[r²SCAN+rVV10] FrMg4Sb3 in P4/mmm, No. 123: mean atomic volume = 32.1 A^3/atom
[r2SCAN meta-GGA] EuY2Si3O10 in P-1, No. 2: mean atomic volume = 12.8 A^3/atom
[r2SCAN meta-GGA] Na3LiZr2S6 in C2/m: mean atomic volume = 20.3 A^3/atom
[r2SCAN meta-GGA] FeB-type MnB in Pnma: mean atomic volume = 8.3 A^3/atom; vs experiment: volume 8.59 Å³/atom (300 K, diffraction)
[r2SCAN meta-GGA] Ba6AgAu2P in R3: mean atomic volume = 44.7 A^3/atom
[r²SCAN+rVV10] C15H17BrO3S in P-1, No. 2: mean atomic volume = 9.4 A^3/atom
[r2SCAN meta-GGA] CaMg9Ga3 in C2/m: mean atomic volume = 21.7 A^3/atom
[r2SCAN meta-GGA] Hf2Pd2Ag in P4/mbm, No. 127: mean atomic volume = 18.4 A^3/atom
[r2SCAN meta-GGA] Ti2Co3Ir3 in Pmmm, No. 47: mean atomic volume = 13.2 A^3/atom
[r2SCAN meta-GGA] Er2Mn3Si5 in P4/mnc: mean atomic volume = 15.2 A^3/atom; vs experiment: volume 15.05 Å³/atom (diffraction)
[r2SCAN meta-GGA] Rb4K2Be2O5 in C2/m, No. 12: mean atomic volume = 18.5 A^3/atom
[r2SCAN meta-GGA] PdPt2Te4 in C2/m, No. 12: mean atomic volume = 24.1 A^3/atom
[r2SCAN meta-GGA] Ba4Zn in Pm-3m, No. 221: mean atomic volume = 59.5 A^3/atom
[r2SCAN meta-GGA] BaPaPN4 in P2_1/m, No. 11: mean atomic volume = 15.5 A^3/atom
[r2SCAN meta-GGA] Y2MnPt4Al3 in P-4m2: mean atomic volume = 18.2 A^3/atom
[r2SCAN meta-GGA] AgAu2Bi2 in P4/mbm, No. 127: mean atomic volume = 23.3 A^3/atom
[r²SCAN+rVV10] Li2CaGeBr6 in C2/c, No. 15: mean atomic volume = 28.6 A^3/atom
[r²SCAN+rVV10] Na3CeSc3Se8 in R-3m, No. 166: mean atomic volume = 24.6 A^3/atom
[r2SCAN meta-GGA] Zr2Pd3 in Cmcm, No. 63: mean atomic volume = 17.8 A^3/atom
[r2SCAN meta-GGA] ZnIn5 in C2/m, No. 12: mean atomic volume = 24.5 A^3/atom
[r2SCAN meta-GGA] Zr2NbCu in P4/mmm: mean atomic volume = 18.8 A^3/atom
[r2SCAN meta-GGA] TiRh2Al8 in Immm, No. 71: mean atomic volume = 15.3 A^3/atom
[r²SCAN+rVV10] C16H10O6 in P21/c: mean atomic volume = 9.5 A^3/atom
[r2SCAN meta-GGA] Cr5MnSi2 in P-4m2: mean atomic volume = 11.6 A^3/atom